Task: estimate the DFT-r2SCAN result for V$_{3}$GaO$_{9}$ (C2/c).
Answer: heat of formation -2.40 eV/atom

Q: What does DFT-r2SCAN give for CaGe2O5 (P-1)?
A: The atomic volume is 11.4 Å³ per atom.
In the lab, it shows a volume of 11.35 Å³/atom (diffraction).

Q: What does DFT-r2SCAN give for RuSr$_{3}$O$_{6}$ (R$\bar{3}$)?
A: The heat of formation is -2.31 eV/atom.

Q: What does DFT-HSE06 give for CdO (F-43m)?
A: The magnetization M is 0.00 μB per atom.

Task: estimate the r2SCAN+DMFT at 600 K with a fixed double counting result for MnFe7 (Fm-3m).
Answer: share of the density of states projected onto magnetic ions at the poorer gap edge in dynamical mean-field theory (0 if there is no gap or a wide band sets it) 0.00 %

Task: estimate the DFT-r2SCAN result for Ni$_{5}$Fe$_{7}$ (P4/mmm).
Answer: shear elastic modulus 37 GPa and E-modulus 103 GPa

Task: estimate the r2SCAN+rVV10 result for In$_{2}$SrI$_{8}$ (I422).
Answer: magnetization M 0.00 μB per atom

Task: estimate the r2SCAN+rVV10 result for chalcopyrite BeSiP$_{2}$.
Answer: atomic volume 16.6 Å³ per atom

Task: estimate the DFT-r2SCAN result for Mg2Rh3Si (R-3m).
Answer: calculated energy band gap 0.00 eV

Q: What does PBEsol+DMFT at 600 K with a fixed double counting give for Ir$_{3}$Fe (Pm$\bar{3}$m) (double counting: fixed, bands: pbesol, kelvin: 600)?
A: The share of the density of states projected onto magnetic ions at the poorer gap edge in dynamical mean-field theory (0 if there is no gap or a wide band sets it) is 0.00 %.

Q: What does DFT-HSE06 give for Li₆O(AsO₄)Br (F4̄3m, no. 216)?
A: The calculated minimum direct band gap is 5.65 eV.

Task: estimate the a learned potential (on structures that it relaxed and DFT didn't) result for Na$_{2}$SiTeO$_{6}$ (R3) (ion: Na, by: vacancy, directions: 1).
Answer: E$_{m}$(V_Na) along the lowest-barrier path (MLIP) 0.35 eV

Q: What does DFT-r2SCAN give for Cd$_{5}$Au$_{2}$Sr(110) (Immm)?
A: The electron work function is 3.14 eV.

Task: estimate the DFT-HSE06 result for Zn$_{3}$O$_{9}$S$_{2}$ (P2$_{1}$/m).
Answer: calculated minimum direct band gap 5.62 eV

Task: estimate the derived from the RPA on the spins' coupling (on r2SCAN+U's orbitals) result for BiMnO$_{5}$As (P$\bar{1}$) (remark: too small to rank the orders).
Answer: absolute total-energy difference between ferromagnetic order and the most favorable alternative spin ordering in the random-phase approximation 2 meV per magnetic atom

Task: estimate the r2SCAN+rVV10 result for ZnIn2SnO6 (R3).
Answer: calculated energy band gap 1.88 eV

Q: What does DFT-r2SCAN give for the (311) surface of BaLa2O4 (Fd-3m)?
A: The VBM depth below vacuum is 3.42 eV.

Task: estimate the r2SCAN+rVV10 result for MnTeS (P3m1).
Answer: ρ 5.44 g/cm^3, signed distance to the hull of all other phases (positive above) 153 meV/atom, cohesive energy of the solid 3.60 eV/atom and Fermi-level density of states 0.36 per eV per atom

Task: estimate the r2SCAN+U result for Ni$_{2}$O$_{5}$S (C2/m).
Answer: shear elastic modulus 36 GPa and E-modulus 93 GPa

Task: estimate the DFT-r2SCAN result for Ba$_{2}$NaIO$_{6}$ (Fm$\bar{3}$m).
Answer: calculated energy band gap 3.26 eV

Q: What does r2SCAN+rVV10 give for RaSbO$_{2}$I (Cmcm)?
A: The atomic volume is 25.7 Å³ per atom.

Task: estimate the DFT-r2SCAN result for C14 NbCo2 (P63/mmc).
Answer: maximum atomic magnetic moment μ$_{max}$ 1.82 μ_B, μ_0M_s 1.13 T, abs(P(E$_{F}$)) 45 % and energy advantage of parallel spin alignment over the best alternative arrangement 27 meV per magnetic atom

Q: What does a photovoltaic cell's simulation (drift-diffusion, with HSE06's gap and AMSET on r2SCAN's bands) give for GaInTeS$_{2}$ (Cmc2$_{1}$)?
A: The light-to-electricity conversion efficiency under the lamp is 13.86 %, the FF under lamp light is 78 %, the short-circuit photocurrent normalised to incident optical power from the lamp is 197 mA/W and the open-circuit voltage under lamp illumination is 0.90 V.

Task: estimate the DFT-r2SCAN result for the (10-12) surface of InTi4N3 (P63/mmc).
Answer: surface energy per unit area 1.94 J m⁻²

Q: What does DFT-r2SCAN give for In3CrO6 (R-3) (remark: the magnetic order is undecided)?
A: The magnetization M is 0.00 μB per atom.

Task: estimate the DFT-r2SCAN result for SmRhGe3 (I4mm).
Answer: ρ 8.17 g/cm^3, signed distance to the hull of all other phases (positive above) 12 meV/atom and Fermi-level density of states 0.28 per eV per atom

Task: estimate the DFT-r2SCAN result for CoSc$_{2}$Ge$_{2}$ (C2/m).
Answer: maximum atomic magnetic moment μ$_{max}$ 0.98 μ_B, μ_0M_s 0.00 T, abs(P(E$_{F}$)) 0.00 % and energy advantage of parallel spin alignment over the best alternative arrangement -7 meV per magnetic atom

Task: estimate the DFT-PBEsol result for TlTh$_{3}$C$_{2}$(0001) (P6$_{3}$/mmc).
Answer: surface energy per unit area 0.88 J m⁻²

Q: What does DFT-r2SCAN give for ZnSr$_{3}$Sb$_{2}$O$_{9}$ (P$\bar{3}$m1)?
A: The calculated energy band gap is 1.53 eV.

Task: estimate the DFT-r2SCAN result for wurtzite ZnS.
Answer: E(NaCl-type) − E(this structure) 309 meV/atom

Task: estimate the DFT-r2SCAN result for Zn$_{5}$Fe$_{3}$(110) (Cmmm).
Answer: electron work function 4.45 eV

Q: What does DFT-HSE06 give for inverse trirutile Cr2WO6 (P42/mnm)?
A: The calculated minimum direct band gap is 3.15 eV, the ρ is 6.87 g/cm^3 and the signed distance to the hull of all other phases (positive above) is 0 meV/atom.
Experiment gives Cr2WO6 (P42/mnm) a density of 6680 kg/m³.